Simulation summary

orthorhombic Ba3Ni (No. 65) / PBEsol / lowest ω_opt(Γ) (< 0 if imaginary) 45.75 cm-1
monoclinic Co2Fe13 (No. 12) / r2SCAN / electronic density of states near the Fermi level (within about 0.4 eV) 0.610 states/eV per atom / spin polarisation in the vicinity of the Fermi level -55.07 % / maximum local spin moment 2.847 Bohr magnetons
triclinic C4H8N2O2Se (No. 2), (010) in-plane biaxial strain of +0.5% / PBEsol+D3(BJ) (remark: doubtful) / average electron effective mass 4.06 m0
cubic Au (No. 225), under uniaxial strain of -1.2% in the [110] direction / r2SCAN / calculated electronic band gap 0.00 eV; vs experimental value: unstrained Au (Fm-3m): band gap 0 eV (a metal, no gap)